Simulation summary

ordered Cd0.25Hg0.25Zn0.5S (P3m1)
functional: DFT (PBE)
electron effective mass: 0.11 mₑ

α-Sr3P2O8, +2% strain applied along the [11-20] axis
functional: LAK
electron effective mass: 0.46 mₑ

β-quartz SiO2, external pressure of 4 GPa
functional: DFT (r2SCAN)
remark: doubtful: it includes the strain energy of another functional's geometry
enthalpy difference with respect to the P41212 structure: 21.87 meV per atom

ordered Sn0.5Ge0.1Si0.4 (R3m)
functional: PET-MAD-S 1.6 (machine-learned potential)
remark: without LO-TO splitting
ω_max(Γ): 397 cm^-1

K6Si2O7 (P21/c), under biaxial strain of +1.5% in the (100) plane
functional: DFT (PBE)
strain-induced change in total energy: 1.639 meV per atom
average of the two in-plane principal stresses (tension taken as positive): 1.111 GPa

KNbO3 (potassium niobium oxide) (Amm2), under biaxial strain of -2.25% in the (100) plane
functional: revPBE
remark: doubtful: it includes the strain energy of another functional's geometry
strain-induced change in total energy: 35.29 meV per atom

AuCu3O2 (R-3m)
functional: DFT (PBE)
lowest zone-center optical phonon frequency (negative if imaginary): 65.72 cm^-1

Ti3MoSi3Ge (Pmm2)
functional: r²SCAN+rVV10
D(E) averaged from about 0.2 eV below to about 0.2 eV above E_F: 0.494 states/eV per atom

AlB2 (aluminum boride) (P6/mmm), (0001) biaxial strain, ε_∥ = -4.5%, ε_⊥ = 0
functional: MACE-MPA-0 (machine-learned potential)
remark: without LO-TO splitting
ω_max(Γ): 892 cm^-1
observed: unstrained AlB2 (hexagonal AlB2-type, P6/mmm): highest zone-centre phonon = 980 cm⁻¹ (Raman scattering)

Eu2Pd5Ge4 (europium palladium germanide) (Cmce)
functional: PBE+U
largest single-site spin moment (m_max): 6.740 Bohr magnetons

WO3 (tungsten oxide) (Pm-3m)
functional: r²SCAN+SOC
bulk elastic modulus: 256 GPa
observed: WO3 (P21/c): bulk modulus = 27 GPa

CsPbClI2 (P4/mmm)
functional: MACE-MPA-0 (machine-learned potential)
C44: 3.82 GPa